At the r2SCAN+SOC level, a neutral Mg interstitial in BaMgAu in P31m (27-atom cell, from the pure elements) (remark: doubtful: it includes the strain energy of another functional's geometry) shows an E_form of 1.25 eV.

According to HSE, a nanosheet of ordered W₀.₅Mo₀.₅SSe (remark: doubtful) has an ionisation energy of 5.63 eV.

According to r²SCAN, a substitutional silver impurity at the rhodium site in ScRh₂Ni in P4/mmm, tetragonal (1 of 16 replaced) has a N(E) within ~0.4 eV of E_F of 0.985 states/eV per atom.

According to PET-MAD-S 1.6 (machine-learned potential), ordered Mg₀.₄Hg₀.₂Zn₀.₄Te in Imm2, orthorhombic has a lowest zone-center optical phonon frequency (negative if imaginary) of 27.81 cm^-1.

At the HSE level, a (010)-oriented LaTaN₂O surface in P2₁/m, monoclinic (7.8 Å slab) shows a specific surface energy of 0.98 J m⁻².

According to SevenNet-0 (machine-learned potential), NbMo₅Pt₂ in P4̄m2, tetragonal has a formation energy from the elements of -0.29 eV/atom.

In experiments on MnTe (P63/mmc), the volume is 25.08 Å³/atom (diffraction). At the HSE level, zincblende MnTe shows an atomic volume of 33.1 Å^3/atom.

At the HISS level, a (100)-oriented Mg₂Ag₂In surface in P4/mbm, tetragonal (11.3 Å slab) (remark: doubtful) shows a N(E) within ~0.2 eV of E_F of 0.269 states/eV per atom.

According to BEEF-vdW, a (100)-oriented LaCoNiP₂ surface in I4̄m2, tetragonal (7.6 Å slab) has a magnetic moment per atom of 0.00 μB per atom.

At the r²SCAN level, a (100)-oriented Ti₄MoIr₃ surface in I4/mmm, tetragonal (6.6 Å slab) shows a N(E) within ~0.2 eV of E_F of 0.745 states/eV per atom.

According to GGA-PBEsol, CdGaAsS in R3m, rhombohedral has a formation energy from the elements of -0.47 eV/atom.

According to r2SCAN+SOC, a substitutional bismuth impurity at the tellurium site in Hf₃S₅Te in P3m1, trigonal (1 of 4 replaced) (remark: doubtful: it includes the strain energy of another functional's geometry) has a substitution energy of 1.39 eV.

According to GGA-PBEsol, a neutral nickel antisite on the platinum site (next to 12 Ni) in MnPt₃Ni₈ in P2/m, monoclinic (24-atom host supercell, chemical potentials taken from the elemental phases) has an E_form of 0.49 eV.

At the DFT-LDA level, a neutral missing arsenic atom (next to 2 Al and 2 Ga) in GaAl₅P₄As₂ in Cm, monoclinic (36-atom supercell) (remark: doubtful) shows a net spin magnetic moment per cell of 0.185 μ_B and a maximum site-projected spin moment of 0.018 μ_B.

According to optB86b-vdW, a sheet of ZrSnSe4 in P21/m (1 layer) has an EA of 5.33 eV.

According to AM05, a substitutional silicon impurity at the aluminum site (3-fold site) in La₃Al₂I₂ in P1̄, triclinic (1 of 8 replaced) (remark: doubtful: it includes the strain energy of another functional's geometry) has a substitution energy of -0.90 eV.

At the r2SCAN+D3(BJ) level, a substitutional bismuth impurity at the mercury site in AgCuHgSiSe₄ in I4̄, tetragonal (1 of 4 replaced) (remark: doubtful: it includes the strain energy of another functional's geometry) shows a substitution energy of 0.81 eV.

At the GGA-PBEsol level, a (110) slab of WRh₈ (film thickness ~11 Å, {100}-oriented with respect to the parent cubic axes, Pd in place of the outermost Rh) shows a N(E) within ~0.2 eV of E_F of 0.946 states/eV per atom.

At the GGA-PBEsol level, a neutral missing oxygen atom (next to 1 Co and 2 Mn) in a sheet of Mn₂CoO₆ (27-atom supercell) (remark: not the ground state) shows a N(E) within ~0.4 eV of E_F of 0.455 states/eV per atom, a near-E_F spin polarization of -22.92 %, a net spin magnetic moment per cell of 20.96 μ_B and a maximum site-projected spin moment of 2.565 μ_B.

At the DFT-LDA level, a substitutional iodine impurity at the selenium site (next to 1 In) in YInSe₃ in R3m, rhombohedral (1 of 21 replaced) (remark: doubtful: it includes the strain energy of another functional's geometry) shows a substitution energy of 0.09 eV.

At the HSE level, the (100) surface of CaCu2GeS4 in I-42m (5.8 Å film) shows a calculated smallest direct gap of 2.267 eV.

At the r²SCAN level, a substitutional lanthanum impurity at the titanium site in anatase TiO₂ in I4₁/amd, tetragonal (1 of 10 replaced) (remark: doubtful) shows a substitution energy of 3.66 eV.

According to GGA-PBEsol, a substitutional silver impurity at the calcium site in CaWO₄ in P2/c, monoclinic (1 of 4 replaced) (remark: doubtful: the moment doesn't fit the electron count, so bands are partly filled on this k-mesh) has a net spin magnetic moment per cell of 0.798 μ_B and a maximum site-projected spin moment of 0.335 μ_B.

According to r2SCAN+SOC, a substitutional chlorine impurity at the selenium site (site 1 of 2) in Sc₈As₃PSe₄ in R3̄m, rhombohedral (1 of 8 replaced) has a substitution energy of 0.61 eV.

At the DFT-LDA level, a (001)-oriented PtBiSb surface in P2₁3, cubic (6.6 Å slab) shows a calculated energy band gap of 0.00 eV.

At the mBEEF level, WAl₅ in P6₃22, hexagonal shows a N(E) within ~0.4 eV of E_F of 0.185 states/eV per atom.

At the GGA-PBEsol level, Rb3Cd2Cl7 in I4/mmm shows a single-crystal elastic constant C33 of 44.18 GPa, a single-crystal elastic constant C44 of 6.89 GPa, a Voigt-Reuss-Hill Poisson ratio ν_VRH of 0.321, a polycrystalline longitudinal sound velocity of 3.375 km/s, a transverse sound velocity v_t of the polycrystalline aggregate of 1.733 km/s and a Debye temperature Θ_D from the average sound velocity of 187.4 K.

At the GGA-PBEsol level, a substitutional zirconium impurity at the titanium site in Ti₂Ga in I4/mmm, tetragonal (1 of 18 replaced) shows a N(E) within ~0.4 eV of E_F of 0.873 states/eV per atom.

According to r²SCAN, a substitutional bismuth impurity at the sulfur site (next to 4 Ag and 2 Y) in CaYAgS₃ in C2/m, monoclinic (1 of 18 replaced) has an avg. dopant–NN distance (6 neighbors) of 2.968 Å and a relative change in volume per atom of 1.225 %.

At the RS-DDH level, CuInHf2O6 in R3 shows a calculated largest spacing between adjacent energy levels near the Fermi level of 3.357 eV and a calculated energy separation between the highest filled and lowest empty states of 3.357 eV.

According to GGA-PBEsol, a substitutional antimony impurity at the silicon site (site 3 of 3) in Ti₃Ta₃Si₄ in C2, monoclinic (1 of 12 replaced) has a N(E) within ~0.4 eV of E_F of 0.387 states/eV per atom.

At the PET-OMAD-S (machine-learned potential) level, YScPt in P-62m shows a polycrystalline shear modulus in the Voigt-Reuss-Hill approximation of 29.37 GPa, an E_VRH of 79.60 GPa, a single-crystal elastic constant C11 of 131.8 GPa, a single-crystal elastic constant C12 of 83.87 GPa, a single-crystal elastic constant C13 of 66.67 GPa and a single-crystal elastic constant C33 of 127.7 GPa.